DFT results

formula	symmetry	system	expt.	functional	remark	result
Sr2SnSe3	P-3m1	(01-13) surface	-	DFT-r2SCAN	-	specific surface energy 0.29 J/m^2
triclinic Ca7Cu16LiO32	P1, #1	-	-	r2SCAN+U	-	net magnetic moment μ 0.02 μ_B/atom
Cs5RbPtTe2	Pnma	-	-	r2SCAN+rVV10	-	G 5 GPa; modulus of elasticity 14 GPa
cubic IrSiTa(3 3 1) surface	F-43m, #216	-	-	DFT-r2SCAN	may be polar	specific surface energy 2.73 J/m^2
trigonal CMoTa	P-3m1, #164	-	-	DFT-PBEsol	-	theoretical density 12.39 g cm⁻³; E_compound − E_competing phases 54 meV atom⁻¹; density of states at the Fermi energy 0.39 per eV per atom
monoclinic As16Bi31MoS32	Pm, #6	-	-	r2SCAN+rVV10	-	heat of formation -0.28 eV atom⁻¹
tetragonal CsN2Ta	I-42d, #122	-	-	DFT-r2SCAN	-	theoretical density 6.66 g cm⁻³; E_compound − E_competing phases -250 meV atom⁻¹; E_coh per atom 5.68 eV atom⁻¹
double perovskite Ba2O6ScTa	-	-	band gap = 4.66 eV (powder, diffuse reflectance)	DFT-HSE06	-	calculated VBM–CBM gap 4.68 eV
orthorhombic Gd3O7Ru	Cmcm, #63	-	-	DFT-HSE06	-	calculated VBM–CBM gap 2.16 eV
rhombohedral BrInSe(11-26) surface	R3m, #160	-	-	r2SCAN+rVV10	-	specific surface energy 0.36 J/m^2
orthorhombic Cs2S2TeTi	Cmcm, #63	-	-	DFT-r2SCAN	-	cell volume per atom 34.4 Å³/atom
trigonal AlPSZn	P3m1, #156	-	-	HSEsol	-	calculated VBM–CBM gap 2.94 eV